Compound, Space group, Case, measured, Theory, Remark, Result
ruthenium palladium nickel germanide RuPd2NiGe2, #137, "(001) surface, slab thickness = 19.1 Å", -, PET-OMat-S (machine-learned potential), -, E_surf 1.08 J m-2
Be2H4BNO3F2, R3, "neutral Be interstitial, 52-atom cell, from the pure elements", -, r2SCAN+rVV10, "doubtful: the cells may differ in a second way, such as a distortion that only some of them made, so their differences needn't come from the stated change", E_f -0.82 eV
MgPd7As2Te2, #139, "neutral tellurium on the palladium site (6-fold site), 24-atom simulation cell, with respect to the elemental phases", -, AM05, doubtful: it includes the strain energy of another functional's geometry, E_f 1.60 eV
tantalum molybdenum telluride TaMoTe4, -, two-dimensional (2D) nanosheet, -, optPBE-vdW, -, density of electronic states g(E) within roughly 0.4 eV on either side of the Fermi level 0.450 states/eV per atom
lithium oxide(001) surface, #136, slab thickness = 18.4 Å, -, r²SCAN, -, conduction band minimum below the vacuum level 1.41 eV
fcc platinum, -, -, -, HSE12s, -, density of electronic states g(E) within roughly 0.2 eV on either side of the Fermi level 1.435 states/eV per atom; ⟨vF⟩ 4.928 10⁵ m/s
Nb2CP, #194, "neutral phosphorus vacancy defect, 32-atom supercell", -, rev-vdW-DF2, -, density of electronic states g(E) within roughly 0.4 eV on either side of the Fermi level 0.375 states/eV per atom
nickel tungstate, #13, "antimony-on-tungsten substitution, doped with 12.5% antimony", "undoped NiWO4 (wolframite, P2/c): band gap = 2.97 eV", HSE, not the ground state, calculated max. energy gap near EF 2.719 eV; calculated occupied-unoccupied gap 0.000 eV; net spin magnetic moment per cell 15 μ_B; largest local magnetic moment (spin contribution) 1.726 μ_B
Y9Sn3PTe5, #5, two dopants in close proximity, -, CHGNet 0.3.0 (machine-learned potential), -, defect–defect interaction energy (negative if attractive) 0.009 eV
Pd2Se3, -, sheet, -, r²SCAN, -, conduction band minimum below the vacuum level 4.39 eV
magnesium cadmium zinc sulfide MgCd3Zn2S6, -, "(10-10)-oriented film, ~12 Å slab cut parallel to the {11-20} planes of the hexagonal parent structure", -, HSE, -, calculated minimum direct band gap 3.261 eV
palladium boride Pd2B, #58, "(110) surface, slab thickness = 10.4 Å", -, r2SCAN+SOC, -, work function φ 4.37 eV
wurtzite-derived Zn2PN3, -, -, "optical gap = 3.7 eV (at an unstated temperature, by diffuse reflectance spectroscopy, on a powder)", GW (G₀W₀@r2SCAN), -, calculated max. energy gap near EF 4.321 eV; calculated occupied-unoccupied gap 4.321 eV
Zr2Sn3S7Se3, #8, "two-dimensional (2D) nanosheet, number of layers: 2", -, rVV10, -, cleavage energy Ecl 0.38 J m-2
Mg2Cd2SeTe3, #160, "neutral selenium self-interstitial, 32-atom simulation cell, with respect to the elemental phases", -, GGA-PBEsol, -, E_f 1.00 eV
Sb2STe2, #2, -, -, r²SCAN, -, calculated max. energy gap near EF 0.215 eV; calculated occupied-unoccupied gap 0.215 eV
intermetallic Fe6Co(110) surface, #139, slab thickness = 9.9 Å, -, r²SCAN, -, density of electronic states g(E) within roughly 0.2 eV on either side of the Fermi level 0.761 states/eV per atom; spin polarisation in the vicinity of the Fermi level -62.18 %; largest local magnetic moment (spin contribution) 3.039 μ_B
V8SO15, Imm2, -, -, r²SCAN, doubtful: it relaxed to a cell whose proportions differ from the given one's by over 8%, density of electronic states g(E) within roughly 0.4 eV on either side of the Fermi level 0.227 states/eV per atom; spin polarisation in the vicinity of the Fermi level 98.78 %; largest local magnetic moment (spin contribution) 1.124 μ_B
palladium phosphide Pd2P, #225, "zinc-on-palladium substitution, on 1 of 16 sublattice sites", -, SCAN+rVV10, -, density of electronic states g(E) within roughly 0.4 eV on either side of the Fermi level 0.567 states/eV per atom
Sr3ScIn12, P4/mmm, "neutral Sr vacancy (site 1 of 2), 32-atom cell", -, HISS, -, density of electronic states g(E) within roughly 0.4 eV on either side of the Fermi level 0.432 states/eV per atom
intermetallic Ag5Al, #123, "neutral aluminum self-interstitial, 24-atom supercell, Ag-rich conditions", -, mBEEF, doubtful: it includes the strain energy of another functional's geometry, E_f 2.35 eV
hafnium nickel germanide Hf3Ni2Ge3, #63, "zirconium-on-hafnium substitution (9-fold site), doped with 16.7% zirconium", -, HSE, -, density of electronic states g(E) within roughly 0.4 eV on either side of the Fermi level 0.368 states/eV per atom
IrSF, -, two-dimensional (2D) nanosheet, -, HSE12s, doubtful, ionisation energy 6.82 eV
sodium copper zirconium fluoride NaCuZr2F11, #2, -, -, r2SCAN+rVV10, -, largest local magnetic moment (spin contribution) 0.812 μ_B